## trigonal tellurium trioxide (TeO3) in P-31c
hybrid DFT (HSE06) results
computed band gap: 2.5 eV
experimental value: TeO3 (R-3c): optical gap 3.1 eV (at an unstated temperature, by diffuse reflectance)